Simulation summary

| crystal | symmetry | theory | volume [Å³/atom] | experimental value |
|---|---|---|---|---|
| alpha-germanium monoselenide | Pnma | r2SCAN+rVV10 | 23.5 | volume 22.91 Å³/atom (diffraction) |
| K₂Ni₄P₃ | Amm2 | r2SCAN+rVV10 | 19.3 | - |
| TlSe-type InGaTe2 | I4/mcm | rev-vdW-DF2 | 29.9 | - |
| BaRu₂O₅F₂ | C2 | r2SCAN | 13.7 | - |